Calculated properties

crystal & symmetry & case & functional & remark & result & measured \\
\hline
FeB-type TiSi & No. 62 & under uniaxial strain of +1.5% in the [100] direction & PET-MAD-S 1.6 (machine-learned potential) & - & average volume per atom 14.9 Å³ per atom & - \\
orthorhombic Cr$_{4}$ZrMg$_{5}$O$_{15}$ & No. 25 & - & PBE+U & - & formation energy per atom -2.40 eV/atom & - \\
hexagonal Cd$_{2}$Th & No. 191 & - & DFT (LDA) & - & formation energy per atom -0.22 eV/atom & - \\
marcasite FeS$_{2}$ & - & under biaxial strain of +3% in the (001) plane & GW (G0W0 from PBEsol) & doubtful: the step to a band edge, which was taken from another method's bands, may not hold here & computed E$_{g}$ 0.56 eV & - \\
antifluorite ReK$_{2}$Br$_{6}$ & - & - & DFT (r2SCAN) & not the ground state & Hill-averaged shear modulus G$_{H}$ 7.89 GPa; polycrystalline Young's modulus (Hill) 20.21 GPa; C11 22.90 GPa; C12 11.67 GPa; C44 9.90 GPa; maximum local spin moment 2.516 Bohr magnetons & - \\
orthorhombic SnWS$_{4}$ & No. 65 & cell parameters taken from VSnS$_{4}$ & DFT-PBEsol & - & computed E$_{g}$ 0.00 eV & - \\
rhombohedral AuPd & No. 166 & - & DFT-PBE & - & DOS near E$_{F}$ (about ±0.2 eV) 0.636 states/eV per atom; mean magnitude of the group velocity on the Fermi surface 5.228 10⁵ m/s & - \\
hexagonal CuMg$_{2}$ & No. 180 & ε = +2% along [1$\bar{1}$00], all other strain components zero & EAM (force field) & doubtful: it relaxed to a cell whose proportions differ from the given one's by over 8% & total energy per atom referenced to zero strain 1.589 meV per atom; stress along the uniaxial loading direction (positive for tension) 1.258 GPa & - \\
cubic ZrHfBa$_{2}$O$_{6}$ & No. 225 & external pressure of 6 GPa & rev-vdW-DF2 & doubtful & hole conductivity effective mass (directional harmonic mean) 1.136 m₀ & - \\
monoclinic ordered Sc$_{0.5}$In$_{0.5}$N & No. 8 & - & PET-OMat-S (machine-learned potential) & - & average volume per atom 12.3 Å³ per atom & - \\
monoclinic ordered Si$_{0.5}$Ge$_{0.5}$O$_{2}$ & No. 14 & under biaxial strain of +2.25% in the (001) plane, other dimensions fixed & DFT (r2SCAN) & - & electron effective mass 0.35 m₀ & - \\
trigonal CdZn$_{2}$Mg$_{3}$O$_{6}$ & No. 157 & - & DFT-PBEsol & - & average volume per atom 12.5 Å³ per atom & - \\
HfZrO4 & I41/a & - & WC & doubtful: it includes the strain energy of another functional's geometry & relative energy vs. the Pc polymorph 35.49 meV per atom & - \\
tetragonal AlKTe$_{2}$ & No. 140 & under biaxial strain of -1% in the (001) plane & PBE+D3(BJ) & - & computed E$_{g}$ 1.63 eV & - \\
AlB2-type CrB$_{2}$ & - & external pressure of 4 GPa & DFT-PBE & - & unit-cell parameter a 2.946 Å; c 3.010 Å; density ρ 5.402 g/cm^3; mean nearest-neighbor separation 1.891 Å; shortest Cr–neighbor distance in the first coordination shell 2.271 Å; first-shell Cr bond distance (max.) 2.271 Å & CrB2 (P6/mmm) at ambient pressure: density 5.22 g/cm³ (pycnometry); CrB2 (hexagonal, P6/mmm) at ambient pressure: a = 2.969 Å \\
gamma-CuTi-type AgTi & - & under uniaxial strain of +0.75% in the [100] direction & EAM (force field) & - & average volume per atom 17.7 Å³ per atom & unstrained AgTi (P4/mmm): volume 17.17 Å³/atom (diffraction) \\
3R-AlCuO$_{2}$ & - & - & DFT-PBEsol & doubtful & hole conductivity effective mass (directional harmonic mean) 2.001 m₀ & hole mass 0.9 m_e (delafossite 3R, single crystal, in the basal plane, 300 K, ARPES) \\
rhombohedral ordered Ga$_{0.5}$Al$_{0.5}$Sb & No. 160 & - & DFT-PBEsol & - & unit-cell parameter a 4.344 Å; c 21.27 Å; density ρ 4.874 g/cm^3; mean nearest-neighbor separation 2.655 Å & - \\
tetragonal Pd$_{3}$Co$_{3}$Fe$_{2}$ & No. 115 & - & EAM (force field) & without LO-TO splitting & highest Γ-point phonon frequency 259 cm^-1 & - \\
rhombohedral HfAl$_{2}$BaO$_{6}$ & No. 155 & - & DFT-PBEsol & - & unit-cell parameter a 5.340 Å; c 13.11 Å; density ρ 7.170 g/cm^3; mean nearest-neighbor separation 1.993 Å & - \\
6H-Ta$_{2}$Ba$_{4}$O$_{9}$ & No. 176 & under biaxial strain of -2.4% in the (0001) plane & PET-OMAD-S (machine-learned potential) & without LO-TO splitting & highest Γ-point phonon frequency 801 cm^-1 & - \\
rutile VO$_{2}$ & No. 136 & - & DFT-PBE & - & DOS near E$_{F}$ (about ±0.2 eV) 0.896 states/eV per atom & - \\
tetragonal ordered HgS$_{0.8}$Te$_{0.2}$ & No. 119 & - & DFT (LDA) & - & average volume per atom 26.5 Å³ per atom & - \\
trigonal HfSiC$_{2}$ & No. 156 & - & PET-OMat-S (machine-learned potential) & - & average volume per atom 13.3 Å³ per atom & - \\